At the MS2 level, Cu3PS3 (R3c) shows a calculated bandgap of 1.4 eV.

According to PBEsol, TlAu2Y (Fm-3m) (1 GPa) has a calculated bandgap of 0.0 eV.

At the PBE level, Ga4PAs3 (I-42m) ((001)-plane biaxial strain: -4.5%, cell clamped out of plane) shows a calculated bandgap of 1.1 eV. In the lab, Ga4PAs3 (alloy, F-43m) shows a band gap of 1.72 eV (film, photoluminescence).

According to HSE06, Ca4GeBr4 (P-43m) has a calculated bandgap of 0.9 eV.

At the HSE06+D3(BJ)-ATM level, TaScBa2O6 (P4/mmm) (-3.6% (001) biaxial strain) shows a calculated bandgap of 2.4 eV. As measured, unstrained TaScBa2O6 (Fm-3m) has a band gap of 4.66 eV (powder, diffuse reflectance).

According to HSE06, In2SeS (P-6m2) has a calculated bandgap of 1.3 eV.

According to rev-vdW-DF2, a sheet of Mo3WSe8 (remark: doubtful: the gap is so narrow that the bands may be crossed or inverted) has a calculated bandgap of 0.0 eV.

At the PBEsol level, cassiterite (SnO2) (-1% (110) biaxial strain) shows a calculated bandgap of 1.2 eV. Measurements on unstrained SnO2 (P42/mnm) find a band gap of 3.6 eV (300 K, optical).